[PBEsol] K2Au3 (space group Immm), +2.4% biaxial strain in the (001) plane: density of states within about 0.2 eV of the Fermi level = 0.208 states/eV per atom, mean in-plane stress, positive in tension = 2.978 GPa
[WC] Ge2 Ni2 Y1 (space group I4/mmm, tetragonal): density of states within about 0.2 eV of the Fermi level = 0.651 states/eV per atom
[PBE] N2 Ta1 V1 (space group Imm2, orthorhombic): density of states within about 0.2 eV of the Fermi level = 0.090 states/eV per atom, shear modulus (Hill average) = 235.4 GPa, Young's modulus (Hill average) = 569.1 GPa, Poisson's ratio (Hill average) = 0.209, longitudinal speed of sound in a polycrystal = 7.645 km/s, transverse speed of sound in a polycrystal = 4.639 km/s
[r²SCAN+rVV10] C4 Nb2 Ta1 Ti1 (space group P2/m, monoclinic), ε = +3.6% along [010], all other strain components zero: density of states within about 0.2 eV of the Fermi level = 0.345 states/eV per atom, energy relative to the unstrained cell = 24.43 meV/atom, uniaxial stress, positive in tension = 18.88 GPa
[PBEsol] C1 Nd1 Ni3 (space group Pm-3m, cubic), P = 6 GPa: density of states within about 0.2 eV of the Fermi level = 1.850 states/eV per atom, spin polarisation near the Fermi level = 65.05 %, largest spin moment on one atom = 2.880 μB
[PBE] AgMgSb (space group P4/nmm), on the lattice of KMgSb (remark: doubtful): density of states within about 0.2 eV of the Fermi level = 0.179 states/eV per atom
[LDA] rock-salt YSe (space group Fm-3m): density of states within about 0.2 eV of the Fermi level = 0.450 states/eV per atom, mean Fermi velocity = 9.276 10⁵ m/s
[LAK] BaRhAgIn2 (space group I4mm): density of states within about 0.2 eV of the Fermi level = 0.579 states/eV per atom
[PBEsol] Gd1 Sc1 Si4 (space group I-4m2, tetragonal): density of states within about 0.2 eV of the Fermi level = 0.421 states/eV per atom, spin polarisation near the Fermi level = -15.26 %, largest spin moment on one atom = 6.728 μB
[r²SCAN] Ba1 O6 Sr1 Ta2 (space group Amm2, orthorhombic), in the unit cell of BaSrRu2O6: density of states within about 0.2 eV of the Fermi level = 0.266 states/eV per atom
[PBEsol] C1 Ge3 Si2 (space group Imm2, orthorhombic), +3% [001] uniaxial strain: density of states within about 0.2 eV of the Fermi level = 0.082 states/eV per atom
[PBE] Al1 Co2 Ti1 (space group P4/mmm, tetragonal): density of states within about 0.2 eV of the Fermi level = 0.559 states/eV per atom, mean Fermi velocity = 2.986 10⁵ m/s, spin polarisation near the Fermi level = 34.32 %, largest spin moment on one atom = 0.489 μB; vs experiment: Al1 Co2 Ti1 (Fm-3m): ordered moment = 0.35 μB (for Co)
[PW91] C2 W1 Zr1 (space group P-6m2, hexagonal), +2.4% [1-100] uniaxial strain: density of states within about 0.2 eV of the Fermi level = 0.638 states/eV per atom, mean Fermi velocity = 3.033 10⁵ m/s
[rSCAN] Hf1 N2 Ti1 (space group P-6m2, hexagonal), -3% isotropic strain within the (11-20) plane: density of states within about 0.2 eV of the Fermi level = 0.222 states/eV per atom
[revTPSS] CaPd2As2 (space group I4/mmm), on the lattice of LaPd2As2: density of states within about 0.2 eV of the Fermi level = 0.407 states/eV per atom
[RPBE] Cu1 Zr1 (space group Cm, monoclinic): density of states within about 0.2 eV of the Fermi level = 0.984 states/eV per atom